First-principles data

TiAl₂MgO₆ (P6₃mc, hexagonal) by PET-MAD, harmonic, on a structure that the potential relaxed and DFT didn't → lowest optical phonon at Γ (negative if imaginary) by a learned potential 135 cm⁻¹, highest phonon at Γ without the LO shift by a learned potential 856 cm⁻¹, lowest phonon among the waves that double the cell (negative if imaginary) by a learned potential 83 cm⁻¹, most imaginary phonon (negative, or 0 if there is none) by a learned potential 0 cm⁻¹, top of the phonon spectrum by a learned potential 908 cm⁻¹, mean phonon frequency by a learned potential 439 cm⁻¹
Cu₄OI₂ (I-42m, tetragonal) by PET-MAD, harmonic, on a structure that the potential relaxed and DFT didn't → lowest optical phonon at Γ (negative if imaginary) by a learned potential -25 cm⁻¹, highest phonon at Γ without the LO shift by a learned potential 681 cm⁻¹, lowest phonon among the waves that double the cell (negative if imaginary) by a learned potential -25 cm⁻¹, most imaginary phonon (negative, or 0 if there is none) by a learned potential -25 cm⁻¹, top of the phonon spectrum by a learned potential 681 cm⁻¹
Nb₃N₄ (Cmcm, orthorhombic) by PET-MAD, harmonic, on a structure that the potential relaxed and DFT didn't → lowest optical phonon at Γ (negative if imaginary) by a learned potential 67 cm⁻¹, highest phonon at Γ without the LO shift by a learned potential 689 cm⁻¹, lowest phonon among the waves that double the cell (negative if imaginary) by a learned potential 36 cm⁻¹, most imaginary phonon (negative, or 0 if there is none) by a learned potential 0 cm⁻¹, top of the phonon spectrum by a learned potential 691 cm⁻¹, mean phonon frequency by a learned potential 374 cm⁻¹
Mo₂SnBa₂N₄ (P-1, triclinic) by PET-MAD, harmonic, on a structure that the potential relaxed and DFT didn't → lowest optical phonon at Γ (negative if imaginary) by a learned potential 23 cm⁻¹, highest phonon at Γ without the LO shift by a learned potential 962 cm⁻¹, lowest phonon among the waves that double the cell (negative if imaginary) by a learned potential -16 cm⁻¹, most imaginary phonon (negative, or 0 if there is none) by a learned potential -16 cm⁻¹, top of the phonon spectrum by a learned potential 962 cm⁻¹
Pd₅CoSi₃ (Amm2, orthorhombic) by a learned potential, harmonic, on a structure that the potential relaxed and DFT didn't → lowest optical phonon at Γ (negative if imaginary) by a learned potential 50 cm⁻¹, highest phonon at Γ without the LO shift by a learned potential 385 cm⁻¹, lowest phonon among the waves that double the cell (negative if imaginary) by a learned potential -72 cm⁻¹, most imaginary phonon (negative, or 0 if there is none) by a learned potential -72 cm⁻¹, top of the phonon spectrum by a learned potential 440 cm⁻¹
Bi₂O₃ (Cm, monoclinic) by a learned potential, harmonic, on a structure that the potential relaxed and DFT didn't → lowest optical phonon at Γ (negative if imaginary) by a learned potential 64 cm⁻¹, highest phonon at Γ without the LO shift by a learned potential 517 cm⁻¹, lowest phonon among the waves that double the cell (negative if imaginary) by a learned potential -43 cm⁻¹, most imaginary phonon (negative, or 0 if there is none) by a learned potential -81 cm⁻¹, top of the phonon spectrum by a learned potential 603 cm⁻¹
HfGeF₈ (Pmma, orthorhombic) by PET-MAD, harmonic, on a structure that the potential relaxed and DFT didn't → lowest optical phonon at Γ (negative if imaginary) by a learned potential 35 cm⁻¹, highest phonon at Γ without the LO shift by a learned potential 796 cm⁻¹, lowest phonon among the waves that double the cell (negative if imaginary) by a learned potential -46 cm⁻¹, most imaginary phonon (negative, or 0 if there is none) by a learned potential -46 cm⁻¹, top of the phonon spectrum by a learned potential 809 cm⁻¹
Sc5C3As (Cmcm) by PET-OMat, harmonic, on a structure that the potential relaxed and DFT didn't → lowest optical phonon at Γ (negative if imaginary) by a learned potential -53 cm⁻¹, highest phonon at Γ without the LO shift by a learned potential 1335 cm⁻¹, lowest phonon among the waves that double the cell (negative if imaginary) by a learned potential -53 cm⁻¹, most imaginary phonon (negative, or 0 if there is none) by a learned potential -53 cm⁻¹, top of the phonon spectrum by a learned potential 1335 cm⁻¹
Mg₂SrGe (Cmcm, orthorhombic) by PET-MAD, harmonic, on a structure that the potential relaxed and DFT didn't → lowest optical phonon at Γ (negative if imaginary) by a learned potential 83 cm⁻¹, highest phonon at Γ without the LO shift by a learned potential 259 cm⁻¹, lowest phonon among the waves that double the cell (negative if imaginary) by a learned potential 53 cm⁻¹, most imaginary phonon (negative, or 0 if there is none) by a learned potential 0 cm⁻¹, top of the phonon spectrum by a learned potential 278 cm⁻¹, mean phonon frequency by a learned potential 156 cm⁻¹
Ga2O2(SeO3) (P-1) by PET-MAD, harmonic, on a structure that the potential relaxed and DFT didn't → lowest optical phonon at Γ (negative if imaginary) by a learned potential 50 cm⁻¹, highest phonon at Γ without the LO shift by a learned potential 850 cm⁻¹, lowest phonon among the waves that double the cell (negative if imaginary) by a learned potential 36 cm⁻¹, most imaginary phonon (negative, or 0 if there is none) by a learned potential 0 cm⁻¹, top of the phonon spectrum by a learned potential 877 cm⁻¹, mean phonon frequency by a learned potential 375 cm⁻¹
NiYLaS₅ (C2/m, monoclinic) by PET-OMat, harmonic, on a structure that the potential relaxed and DFT didn't → lowest optical phonon at Γ (negative if imaginary) by a learned potential -29 cm⁻¹, highest phonon at Γ without the LO shift by a learned potential 468 cm⁻¹, lowest phonon among the waves that double the cell (negative if imaginary) by a learned potential -62 cm⁻¹, most imaginary phonon (negative, or 0 if there is none) by a learned potential -62 cm⁻¹, top of the phonon spectrum by a learned potential 470 cm⁻¹
WCu₃Se₅ (P-3, trigonal) by PET-MAD, harmonic, on a structure that the potential relaxed and DFT didn't → lowest optical phonon at Γ (negative if imaginary) by a learned potential -8 cm⁻¹, highest phonon at Γ without the LO shift by a learned potential 310 cm⁻¹, lowest phonon among the waves that double the cell (negative if imaginary) by a learned potential -7 cm⁻¹, most imaginary phonon (negative, or 0 if there is none) by a learned potential -8 cm⁻¹, top of the phonon spectrum by a learned potential 310 cm⁻¹
CoZnAg₂S₃ (Pm, monoclinic) by PET-MAD, harmonic, on a structure that the potential relaxed and DFT didn't → lowest optical phonon at Γ (negative if imaginary) by a learned potential 4 cm⁻¹, highest phonon at Γ without the LO shift by a learned potential 449 cm⁻¹, lowest phonon among the waves that double the cell (negative if imaginary) by a learned potential -39 cm⁻¹, most imaginary phonon (negative, or 0 if there is none) by a learned potential -39 cm⁻¹, top of the phonon spectrum by a learned potential 449 cm⁻¹
ZrB3 (P-3m1) by PET-MAD, harmonic, on a structure that the potential relaxed and DFT didn't → lowest optical phonon at Γ (negative if imaginary) by a learned potential 61 cm⁻¹, highest phonon at Γ without the LO shift by a learned potential 1027 cm⁻¹, lowest phonon among the waves that double the cell (negative if imaginary) by a learned potential 30 cm⁻¹, most imaginary phonon (negative, or 0 if there is none) by a learned potential 0 cm⁻¹, top of the phonon spectrum by a learned potential 1027 cm⁻¹, mean phonon frequency by a learned potential 510 cm⁻¹
Bi₂Sn₅Ag₃ (P3m1, trigonal) by PET-MAD, harmonic, on a structure that the potential relaxed and DFT didn't → lowest optical phonon at Γ (negative if imaginary) by a learned potential 3 cm⁻¹, highest phonon at Γ without the LO shift by a learned potential 183 cm⁻¹, lowest phonon among the waves that double the cell (negative if imaginary) by a learned potential -19 cm⁻¹, most imaginary phonon (negative, or 0 if there is none) by a learned potential -19 cm⁻¹, top of the phonon spectrum by a learned potential 185 cm⁻¹
TeO₂ (P2₁/c, monoclinic) by a learned potential, harmonic, on a structure that the potential relaxed and DFT didn't → lowest optical phonon at Γ (negative if imaginary) by a learned potential 4 cm⁻¹, highest phonon at Γ without the LO shift by a learned potential 740 cm⁻¹, lowest phonon among the waves that double the cell (negative if imaginary) by a learned potential 4 cm⁻¹, most imaginary phonon (negative, or 0 if there is none) by a learned potential 0 cm⁻¹, top of the phonon spectrum by a learned potential 771 cm⁻¹, mean phonon frequency by a learned potential 356 cm⁻¹ [observed: TeO2 (P41212): highest zone-centre phonon = 786 cm⁻¹ (at 85 K, by Raman scattering, on a single crystal)]
Pd₈Si (Cmcm, orthorhombic) by PET-MAD, harmonic, on a structure that the potential relaxed and DFT didn't → lowest optical phonon at Γ (negative if imaginary) by a learned potential 39 cm⁻¹, highest phonon at Γ without the LO shift by a learned potential 362 cm⁻¹, lowest phonon among the waves that double the cell (negative if imaginary) by a learned potential 21 cm⁻¹, most imaginary phonon (negative, or 0 if there is none) by a learned potential 0 cm⁻¹, top of the phonon spectrum by a learned potential 362 cm⁻¹, mean phonon frequency by a learned potential 154 cm⁻¹
Au₃RhSb₂ (P2₁/c, monoclinic) by PET-MAD, harmonic, on a structure that the potential relaxed and DFT didn't → lowest optical phonon at Γ (negative if imaginary) by a learned potential 6 cm⁻¹, highest phonon at Γ without the LO shift by a learned potential 226 cm⁻¹, lowest phonon among the waves that double the cell (negative if imaginary) by a learned potential 6 cm⁻¹, most imaginary phonon (negative, or 0 if there is none) by a learned potential 0 cm⁻¹, top of the phonon spectrum by a learned potential 226 cm⁻¹, mean phonon frequency by a learned potential 112 cm⁻¹
BaGe₂O₄ (P2₁/c, monoclinic) by PET-MAD, harmonic, on a structure that the potential relaxed and DFT didn't → lowest optical phonon at Γ (negative if imaginary) by a learned potential 63 cm⁻¹, highest phonon at Γ without the LO shift by a learned potential 800 cm⁻¹, lowest phonon among the waves that double the cell (negative if imaginary) by a learned potential 39 cm⁻¹, most imaginary phonon (negative, or 0 if there is none) by a learned potential 0 cm⁻¹, top of the phonon spectrum by a learned potential 818 cm⁻¹, mean phonon frequency by a learned potential 328 cm⁻¹
Sn₄As₂Se (R-3m, rhombohedral) by PET-MAD, harmonic, on a structure that the potential relaxed and DFT didn't → lowest optical phonon at Γ (negative if imaginary) by a learned potential 38 cm⁻¹, highest phonon at Γ without the LO shift by a learned potential 172 cm⁻¹, lowest phonon among the waves that double the cell (negative if imaginary) by a learned potential 14 cm⁻¹, most imaginary phonon (negative, or 0 if there is none) by a learned potential 0 cm⁻¹, top of the phonon spectrum by a learned potential 173 cm⁻¹, mean phonon frequency by a learned potential 95 cm⁻¹
W₂TaN₅ (Pbca, orthorhombic) by PET-MAD, harmonic, on a structure that the potential relaxed and DFT didn't → lowest optical phonon at Γ (negative if imaginary) by a learned potential 28 cm⁻¹, highest phonon at Γ without the LO shift by a learned potential 1089 cm⁻¹, lowest phonon among the waves that double the cell (negative if imaginary) by a learned potential 17 cm⁻¹, most imaginary phonon (negative, or 0 if there is none) by a learned potential 0 cm⁻¹, top of the phonon spectrum by a learned potential 1089 cm⁻¹, mean phonon frequency by a learned potential 446 cm⁻¹
Co3Si5 (R-3m) by PET-MAD, harmonic, on a structure that the potential relaxed and DFT didn't → lowest optical phonon at Γ (negative if imaginary) by a learned potential 125 cm⁻¹, highest phonon at Γ without the LO shift by a learned potential 450 cm⁻¹, lowest phonon among the waves that double the cell (negative if imaginary) by a learned potential 76 cm⁻¹, most imaginary phonon (negative, or 0 if there is none) by a learned potential 0 cm⁻¹, top of the phonon spectrum by a learned potential 470 cm⁻¹, mean phonon frequency by a learned potential 284 cm⁻¹
CrMg₅As₄ (P-3m1, trigonal) by PET-OMat, harmonic, on a structure that the potential relaxed and DFT didn't → lowest optical phonon at Γ (negative if imaginary) by a learned potential 4 cm⁻¹, highest phonon at Γ without the LO shift by a learned potential 287 cm⁻¹, lowest phonon among the waves that double the cell (negative if imaginary) by a learned potential -2 cm⁻¹, top of the phonon spectrum by a learned potential 341 cm⁻¹
Ga₃O₄ (C2/m, monoclinic) by PET-MAD, harmonic, on a structure that the potential relaxed and DFT didn't → lowest optical phonon at Γ (negative if imaginary) by a learned potential 100 cm⁻¹, highest phonon at Γ without the LO shift by a learned potential 759 cm⁻¹, lowest phonon among the waves that double the cell (negative if imaginary) by a learned potential 56 cm⁻¹, most imaginary phonon (negative, or 0 if there is none) by a learned potential 0 cm⁻¹, top of the phonon spectrum by a learned potential 782 cm⁻¹, mean phonon frequency by a learned potential 375 cm⁻¹